First-principles data

Task: estimate the LDA result for a neutral Ag antisite on the Al site in AgAlTe2 (R-3m) (52-atom host supercell, chemical potentials taken from the elemental phases) (remark: doubtful: it includes the strain energy of another functional's geometry).
Answer: E_form 0.84 eV

Q: What does r²SCAN give for a (11-20) slab of PdHfO3 (R-3) (11.0 Å thin film) (remark: doubtful: the cells may differ in a second way, such as a distortion that only some of them made, so their differences needn't come from the stated change)?
A: The EA is 5.30 eV.

Q: What does HSE06 give for a (001) film of GeO2 (about 9 Å thick, with S for the outermost O)?
A: The calculated band gap Eg is 2.72 eV.

Q: What does PBEsol give for In replacing Cd (site 3 of 3) in Cd3ZnS2Se2 (Pm) (+1.2% biaxial strain in the (001) plane (indexed on the ordered cell), 8.33% In doping)?
A: The lattice constant a is 7.156 Å, the b-axis length is 4.178 Å, the lattice constant c is 7.241 Å, the mean dopant–neighbour distance over the 4 closest atoms is 2.625 Å and the per-atom volume change ΔV/V0 is 0.472 %.

Q: What does PBE+D3 give for AlBN2 (R3m)?
A: The calculated minimum vertical band gap is 3.973 eV.

Q: What does PBEsol give for CrSi (P213)?
A: The ΔHf is -0.37 eV/atom.
Experimentally, CrSi (P213) has a formation enthalpy of -0.278 eV/atom.

Q: What does PBE give for ordered Ta0.5Nb0.5C (P-6m2)?
A: The lattice constant a is 3.052 Å and the lattice constant c is 5.751 Å.

Task: estimate the PET-OMat-S (machine-learned potential) result for La2Ni8AlGa (P-6m2).
Answer: ΔHf -0.42 eV/atom

Q: What does PBEsol give for Be replacing Ga (site 2 of 6) in Ga3As2Sb (Cm) (x_Be = 16.7%)?
A: The calculated largest energy gap near the Fermi level is 0.367 eV and the calculated electronic gap between occupied and empty levels is 0.000 eV.

Q: What does r²SCAN give for B replacing C in tetragonal LaC2 (1/16 substitution)?
A: The lattice constant a is 3.962 Å, the lattice constant c is 6.617 Å, the mean dopant–nearest-neighbour distance is 1.400 Å and the per-atom volume change ΔV/V0 is 1.296 %.

Q: What does PW91 give for a (11-20) slab of InAl2Sb3 (P3m1) (8.8 Å thin film)?
A: The EA is 3.88 eV.

Q: What does HSE06@PBE give for a (100) slab of tetragonal ZrO2 (7.2 Å thin film)?
A: The calculated minimum vertical band gap is 5.465 eV.
As measured, ZrO2 (tetragonal, P42/nmc) has a smallest direct gap of 5.87 eV (film, nanostructure, 5 nm layers in Al2O3 nanolaminate, Al2O3 absorption subtracted, optical transmission and reflection).

Task: estimate the LDA result for a (010) slab of ordered Mg0.5Zn0.5O (Cm) (5.0 Å thin film).
Answer: calculated minimum vertical band gap 2.288 eV
When Mg0.5Zn0.5O (alloy, P63mc) is measured, the band gap is 4.5 eV (film).

Q: What does MACE-MPA-0 (machine-learned potential) give for Ti2SnGeO8 (P-1) (remark: doubtful: the cell and its end members may not have kept one structure)?
A: The mixing energy relative to Sn3GeO8 and Ti3GeO8 in the C2/m structure is 23.95 meV/atom.

Task: estimate the PET-OMat-S (machine-learned potential) result for In3GaPAs3 (Pm).
Answer: average volume per atom 27.3 Å^3/atom

Q: What does LDA give for ordered HgSe0.75S0.25 (P-43m)?
A: The volumetric mass density is 8.141 g/cm3, the average nearest-neighbor distance is 2.575 Å, the lattice constant a is 6.023 Å, the mean Se–neighbor distance (4 nearest neighbors) is 2.631 Å and the mean S–neighbor distance (4 nearest neighbors) is 2.542 Å.

Q: What does PBE give for ordered TiGa0.25Al0.75 (Pmmm)?
A: The lattice constant a is 2.825 Å, the b-axis length is 5.639 Å, the lattice constant c is 8.088 Å, the volumetric mass density is 4.410 g/cm3, the average nearest-neighbor distance is 2.817 Å and the mean Ti–neighbor distance (12 nearest neighbors) is 2.835 Å.

Task: estimate the PBEsol result for AgCrS2 (R3m) (-2% biaxial strain in the (0001) plane).
Answer: maximum spin magnetic moment on a single atom 2.559 μB
In experiments on unstrained AgCrS2 (R3m), the ordered moment is 2.66 μB (for Cr, 1.5 K, neutron powder diffraction).

Task: estimate the PET-OMAD-S (machine-learned potential) result for rock-salt TiN (Fm-3m).
Answer: ΔHf -1.97 eV/atom
As measured, TiN (Fm-3m) has a formation enthalpy of -80.5 kcal/mol, or -1.75 eV/atom (face-centred cubic).

Q: What does HSE06@PBE give for CsRbO (I-4m2) (under -0.5% of biaxial strain in the (001) plane)?
A: The calculated largest energy gap near the Fermi level is 3.132 eV and the calculated electronic gap between occupied and empty levels is 3.132 eV.

Q: What does r²SCAN give for a (001) slab of B1 CdO (11.8 Å thin film)?
A: The specific surface energy is 0.77 J/m².
In experiments on CdO (Fm-3m), the mean surface energy is 0.5 J/m² (rough surface enthalpy from heat of dissolution of powder, heat of solution calorimetry).

Task: estimate the PBE result for LuZrPtAu3 (Cm) (remark: doubtful: the cell and its end members may not have kept one structure).
Answer: mixing energy relative to LuZrAu4 and LuZrPt4 in the C2/m structure -64.61 meV/atom

Task: estimate the HSE06 result for Ba2SrTi3O9 (P4mm).
Answer: calculated largest energy gap near the Fermi level 3.315 eV and calculated electronic gap between occupied and empty levels 3.315 eV

Task: estimate the PBEsol result for Si4Ge3C (Cm).
Answer: mean Ge–neighbor distance (4 nearest neighbors) 2.359 Å and mean C–neighbor distance (4 nearest neighbors) 2.044 Å